Calculated properties

At the WC level, W3V (space group Cmmm, orthorhombic) (biaxial ε_∥ = -0.5%, (001) plane) shows an average DOS within approximately ±0.2 eV of the Fermi level of 0.468 states/eV per atom.
At the DFT-PBEsol level, Pd2Co2Fe3 (space group R3m, rhombohedral) (-3.6% [0001] uniaxial strain) shows a computed VBM–CBM gap of 0.00 eV.
According to PET-OMat-S (machine-learned potential), Zn2AsI (space group P-6m2, hexagonal) (at 0.5 gigapascals) (remark: without LO-TO splitting) has a maximum zone-center phonon frequency (no LO-TO splitting) of 178 cm-1.
According to PW91, a sheet of MoPtS4 has a computed VBM–CBM gap of 0.00 eV.
According to DFT (r2SCAN), SnAl2CaO6 (space group R32, rhombohedral) has a volume per atom of 10.0 Å^3/atom.
At the DFT (r2SCAN) level, SrCu2As2 (space group P-3m1) (+1.2% biaxial strain in the (0001) plane) shows a lattice parameter along the a axis of 4.103 Å, a unit-cell edge length c of 7.148 Å, a D_calc of 5.809 g/cm³, an avg. NN distance r_NN of 2.539 Å, a minimum first-shell distance around Cu of 2.391 Å and a longest Cu bond length in the first coordination shell of 2.460 Å.
According to DFT-PBE, InAlO3 (space group R3m) (-0.75% biaxial strain in the (10-10) plane) has a volume per atom of 11.2 Å^3/atom.
At the rigid-ion Morse (force field) level, Sr2ZrTiO6 (space group Amm2) (remark: doubtful; without LO-TO splitting) shows a maximum zone-center phonon frequency (no LO-TO splitting) of 963 cm-1.
According to DFT-PBE, CuAl3 (space group P4/mmm) has a ρλ figure of merit for basal-plane transport of 6.686 10⁻¹⁶ Ω m² and a ρλ product along [001] of 9.211 10⁻¹⁶ Ω m².
At the DFT-PBEsol level, Sn3CuHf5 (space group P63/mcm, hexagonal) (-1.2% [0001] uniaxial strain) shows an average DOS within approximately ±0.4 eV of the Fermi level of 0.694 states/eV per atom, a strain energy per atom of 2.032 meV/atom and a tension-positive uniaxial stress of -2.719 GPa.
According to r2SCAN+rVV10, Sn2BiNbO6 (space group Pmm2) has an E_f of -1.74 eV per atom.
At the SevenNet-0 (machine-learned potential) level, Al2In2P3As (space group R3m, rhombohedral) shows a volume per atom of 24.2 Å^3/atom.
At the DFT (r2SCAN) level, cubic CoLaO3 (space group Pm-3m, cubic) (at 7.5 gigapascals) shows a volume per atom of 10.7 Å^3/atom. Measurements on CoLaO3 (Pm-3m) at ambient pressure find a volume of 11.15 Å³/atom (diffraction).
At the PET-OMat-S (machine-learned potential) level, HfZrSiGe (space group Pmm2, orthorhombic) shows an E_f of -0.53 eV per atom.
At the HSE06@PBE level, Mg4NPCl2 (space group I-4m2, tetragonal) shows a computed direct band gap of 2.780 eV.
According to rSCAN, PtVSi (space group F-43m, cubic) (constrained to the VCoSi lattice) has an average DOS within approximately ±0.2 eV of the Fermi level of 0.517 states/eV per atom, an average electron speed at the Fermi level of 2.564 10⁵ m/s, a spin polarization near E_F of 86.10 % and a maximum site-projected spin moment of 0.972 μ_B.
According to r2SCAN+rVV10, Bi2Y2AsCl (space group P3m1, trigonal) has an E_f of -0.84 eV per atom.
At the DFT-PBE level, SnGeSiO6 (space group P2, monoclinic) shows a lattice parameter along the a axis of 5.419 Å, a cell length b of 6.055 Å, a unit-cell edge length c of 5.548 Å, a D_calc of 3.272 g/cm³, an avg. NN distance r_NN of 1.711 Å and a conventional unit cell angle β of 118.4 °.
At the DFT-PBEsol level, Pb2P2O7 (space group P21/c, monoclinic) (biaxial ε_∥ = +1.5%, (001) plane) shows a strain energy per atom of 0.987 meV/atom and a half-trace of the in-plane stress tensor (compression negative) of 1.026 GPa.
At the DFT (LDA) level, SiGe5Sb8 (space group Pm) shows an average DOS within approximately ±0.4 eV of the Fermi level of 0.296 states/eV per atom.
According to PET-OMat-S (machine-learned potential), TiNbTaSi6 (space group P2, monoclinic) (remark: without LO-TO splitting) has a maximum zone-center phonon frequency (no LO-TO splitting) of 394 cm-1.
At the PET-MAD-S 1.6 (machine-learned potential) level, HfSiC2 (space group P3m1, trigonal) (biaxial ε_∥ = -0.5%, (11-20) plane) shows a volume per atom of 13.0 Å^3/atom.
According to PBE+D3(BJ), VBiS4 (space group P2/m, monoclinic) (-1.5% [010] uniaxial strain) has a lattice parameter along the a axis of 5.285 Å, a cell length b of 3.453 Å, a unit-cell edge length c of 6.600 Å, a D_calc of 5.363 g/cm³, an avg. NN distance r_NN of 2.416 Å and a minimum first-shell distance around Bi of 2.718 Å.
According to GFN1-xTB (tight binding), zinc-blende GaAs (biaxial ε_∥ = -0.8%, (001) plane) (remark: without LO-TO splitting) has a maximum zone-center phonon frequency (no LO-TO splitting) of 216 cm-1. Experimentally, unstrained GaAs (F-43m) has a highest zone-centre phonon of 268.2 cm⁻¹ (far-infrared ellipsometry).
At the PET-OMat-S (machine-learned potential) level, Sn2GeSi3N8 (space group Pm) shows a B_0 of 135 GPa.
At the DFT-PBE level, VLi5P2O9 (space group I4/mcm, tetragonal) (+1% biaxial strain parallel to (100), zero out-of-plane strain) shows an avg. NN distance r_NN of 1.725 Å, a minimum first-shell distance around P of 1.548 Å and a longest P bond length in the first coordination shell of 1.569 Å.
At the DFT (LDA) level, CaF2-type NiSi2 (-2% [111] uniaxial strain) shows a volume per atom of 12.7 Å^3/atom. In the lab, unstrained NiSi2 (Fm-3m) shows a volume of 13.17 Å³/atom (diffraction).
At the rigid-ion Morse (force field) level, MgLi6O4 (space group P63mc, hexagonal) shows a volume per atom of 9.1 Å^3/atom.
At the DFT-PBE level, AlGaIn2N4 (space group Cm, monoclinic) (+2% [100] uniaxial strain) shows a computed VBM–CBM gap of 0.65 eV.
At the DFT-PBEsol level, AlB2-type TiB2 (space group P6/mmm) (at 8 GPa) shows an average DOS within approximately ±0.2 eV of the Fermi level of 0.121 states/eV per atom.
At the PBE0@PBE level, ordered Al1.5Ga0.5O3 (space group R-3, rhombohedral) (R-3 configuration, 50% heteroatomic pairs) shows a computed VBM–CBM gap of 7.46 eV. Experimentally, Al1.5Ga0.5O3 (alloy, R-3c) has a band gap of 7.88 eV (film, XPS energy-loss onset).
At the PBEsol+U level, MgCo7O8 (space group P3m1) (+0.75% uniaxial strain along [0001]) (remark: not the ground state) shows a magnetic moment of 1.31 μ_B/atom.